## tetragonal NaLaSn₂O₆ (sodium lanthanum tin oxide) in P4/mmm, #123
MACE-MPA-0 (machine-learned potential) results
remark: without LO-TO splitting
maximum zone-center phonon frequency (no LO-TO splitting): 732 cm⁻¹

## orthorhombic Zr₃GeO₈ in Immm, #71
SevenNet-l3i5 (machine-learned potential) results
remark: without LO-TO splitting
maximum zone-center phonon frequency (no LO-TO splitting): 761 cm⁻¹

## tetragonal Hf-Ag compound HfAg in P4/nmm, #129
PBEsol results
remark: without LO-TO splitting
maximum zone-center phonon frequency (no LO-TO splitting): 166 cm⁻¹

## tetragonal NbP (niobium phosphide) in I4₁md, #109
PBE results
remark: without LO-TO splitting
maximum zone-center phonon frequency (no LO-TO splitting): 381 cm⁻¹
experiment: highest zone-centre phonon = 391 cm⁻¹ (single crystal, Raman at room temperature)

## tetragonal In in I4₁/amd, #141
PET-OMat-S (machine-learned potential) results
remark: without LO-TO splitting
maximum zone-center phonon frequency (no LO-TO splitting): 106 cm⁻¹

## tetragonal In₂O₃ (indium oxide) in P4̄m2, #115
SevenNet-l3i5 (machine-learned potential) results
remark: without LO-TO splitting
maximum zone-center phonon frequency (no LO-TO splitting): 566 cm⁻¹
experiment: In2O3 (Ia-3): highest zone-centre phonon = 636 cm⁻¹ (at 10 K, by Raman spectroscopy, on a single crystal)

## tetragonal SnSi₃ (tin silicide) in P4̄m2, #115, +2% biaxial strain in the (110) plane
PBEsol results
remark: without LO-TO splitting
maximum zone-center phonon frequency (no LO-TO splitting): 440 cm⁻¹

## monoclinic BaS₂ (barium sulfide) in C2/c, #15, +6.75% shear strain between [100] and [010]
AM05 results
remark: without LO-TO splitting
maximum zone-center phonon frequency (no LO-TO splitting): 472 cm⁻¹
experiment: BaS2 (C2/c): highest zone-centre phonon = 474 cm⁻¹ (nanostructure, Raman)

## rock-salt RbI
PBE results
remark: without LO-TO splitting
maximum zone-center phonon frequency (no LO-TO splitting): 65 cm⁻¹
experiment: RbI (Fm-3m): highest zone-centre phonon = 76 cm⁻¹ (film, far-infrared transmission)

## monoclinic HfSnS₄ (hafnium tin sulfide) in P2/m, #10, -1.5% biaxial strain in the (100) plane
PBE+D3(BJ) results
remark: without LO-TO splitting
maximum zone-center phonon frequency (no LO-TO splitting): 336 cm⁻¹

## trigonal Al₅InSb₆ (aluminum indium antimonide) in P31m, #157, +1% biaxial strain in the (0001) plane
LDA results
remark: without LO-TO splitting
maximum zone-center phonon frequency (no LO-TO splitting): 315 cm⁻¹

## trigonal Ta₂NbMoC₂ (tantalum niobium molybdenum carbide) in P3m1, #156
PET-OMAD-S (machine-learned potential) results
remark: without LO-TO splitting
maximum zone-center phonon frequency (no LO-TO splitting): 676 cm⁻¹

## cubic Fe-Ru compound FeRu in Pm3̄m, #221
PET-OMat-S (machine-learned potential) results
remark: without LO-TO splitting
maximum zone-center phonon frequency (no LO-TO splitting): 201 cm⁻¹

## R8 Si, +2% biaxial strain in the (0001) plane
SCC-DFTB (tight binding) results
remark: without LO-TO splitting
maximum zone-center phonon frequency (no LO-TO splitting): 468 cm⁻¹
experiment: unstrained Si (diamond, Fd-3m): highest zone-centre phonon = 521 cm⁻¹ (Raman scattering)

## tetragonal Pt-Zn-Sn compound Pt₆ZnSn in P4/mmm, #123
PET-OMat-S (machine-learned potential) results
remark: without LO-TO splitting
maximum zone-center phonon frequency (no LO-TO splitting): 179 cm⁻¹

## LiZnP in F-43m
PBEsol results
remark: without LO-TO splitting
maximum zone-center phonon frequency (no LO-TO splitting): 379 cm⁻¹
experiment: highest zone-centre phonon = 363 cm⁻¹ (Raman scattering)

## trigonal CdZnTe₂ (cadmium zinc telluride) in P3m1, #156, at 6 GPa
PBEsol results
remark: without LO-TO splitting
maximum zone-center phonon frequency (no LO-TO splitting): 207 cm⁻¹

## hexagonal TaNbS₄ (tantalum niobium sulfide) in P6̄m2, #187, +2.4% biaxial strain in the (0001) plane
rVV10 results
remark: without LO-TO splitting
maximum zone-center phonon frequency (no LO-TO splitting): 373 cm⁻¹

## cubic Ag₃AuCl₄ (silver gold chloride) in P4̄3m, #215
PBE results
remark: without LO-TO splitting
maximum zone-center phonon frequency (no LO-TO splitting): 197 cm⁻¹

## cubic WO₃, -2% biaxial strain in the (110) plane
PBEsol results
remark: without LO-TO splitting
maximum zone-center phonon frequency (no LO-TO splitting): 686 cm⁻¹

## cubic Sr-Na-In compound SrNaIn₂ in Fm3̄m, #225, -2.4% uniaxial strain along [110], other dimensions held
PET-OMat-S (machine-learned potential) results
remark: without LO-TO splitting
maximum zone-center phonon frequency (no LO-TO splitting): 156 cm⁻¹

## cubic Ti-Mg compound TiMg in Pm3̄m, #221
EAM (force field) results
remark: without LO-TO splitting
maximum zone-center phonon frequency (no LO-TO splitting): 319 cm⁻¹

## InAuSb2 in P-4m2
SevenNet-l3i5 (machine-learned potential) results
remark: without LO-TO splitting
maximum zone-center phonon frequency (no LO-TO splitting): 154 cm⁻¹

## hexagonal CaCuP (calcium copper phosphide) in P6₃/mmc, #194
PBEsol results
remark: without LO-TO splitting
maximum zone-center phonon frequency (no LO-TO splitting): 311 cm⁻¹